## Y3Al4 in Immm
r2SCAN results
volume: 23.1 Å³/atom

## Zr9Nb4O3 in P6_3/mmc
r2SCAN results
volume: 17.9 Å³/atom

## LiTl2ZnCl5 in Cmc21
r2SCAN+rVV10 results
volume: 25.3 Å³/atom

## Ba2Rh6SnAs in R-3
r2SCAN results
volume: 21.0 Å³/atom

## Ce2CoTiS5 in Cmc21
r2SCAN results
volume: 20.0 Å³/atom

## Ta5AuS in F-43m
r2SCAN results
volume: 17.6 Å³/atom

## Ca4Pd3Ge in Pmm2
r2SCAN results
volume: 24.1 Å³/atom

## K3In3OsO8 in R-3m
r2SCAN results
volume: 15.1 Å³/atom

## ZnFe3(P2O7)2 in P2_1/c
r2SCAN+U results
volume: 10.8 Å³/atom

## Ba2Pd12Sn7 in P-3
r2SCAN results
volume: 20.5 Å³/atom

## Y6CO2N2 in C2/m
r2SCAN results
volume: 16.3 Å³/atom

## Y3Mg3IrCuAu in P-6
r2SCAN results
volume: 21.5 Å³/atom

## Na3Pu2TaN6 in C2/m
r2SCAN results
volume: 13.6 Å³/atom

## Na5MnZr2F15 in Cmcm
r2SCAN+U results
volume: 13.0 Å³/atom
experiment: volume = 13.16 Å³/atom (292 K, diffraction)

## Sc3Ni2CuAl3 in P-62m
r2SCAN results
volume: 15.9 Å³/atom

## MgZrNiIr in F-43m
r2SCAN results
volume: 15.8 Å³/atom

## MgCoZn12 in C2/m
r2SCAN results
volume: 14.2 Å³/atom

## YCo(CN)6 in P63/mmc
r2SCAN results
volume: 22.1 Å³/atom

## CuZnRhO4 in Imma
r2SCAN results
volume: 10.6 Å³/atom

## Cs2InGaBr6 in Fm-3m
r2SCAN+rVV10 results
volume: 34.7 Å³/atom

## RbSrVSe4 in P2_1/m
r2SCAN+rVV10 results
volume: 30.2 Å³/atom

## Fe4Co in I4/m
r2SCAN results
volume: 11.5 Å³/atom

## MgRu2P2 in I4/mmm
r2SCAN results
volume: 14.8 Å³/atom

## Pd7SbAs2 in I4/mmm
r2SCAN results
volume: 16.6 Å³/atom

## Ba5Al in P4/mmm
r2SCAN results
volume: 56.4 Å³/atom

## Rh2AsO6 in P4_2/mnm
r2SCAN results
volume: 10.0 Å³/atom

## IrPtGe6S2 in P-1
r2SCAN results
volume: 19.3 Å³/atom

## C16H10CuN12 in P-1
r2SCAN+rVV10 results
volume: 10.4 Å³/atom

## IrSe2F in P3m1
r2SCAN+rVV10 results
volume: 20.0 Å³/atom

## ordered CsRbTe0.5Se0.5 in P4mm
r2SCAN+rVV10 results
volume: 49.6 Å³/atom

## ordered Mg0.2Cd0.8O in I4/mmm
r2SCAN results
volume: 12.4 Å³/atom

## ErFe2B2 in I4/mmm
r2SCAN results
volume: 11.3 Å³/atom
experiment: volume = 11.60 Å³/atom (diffraction)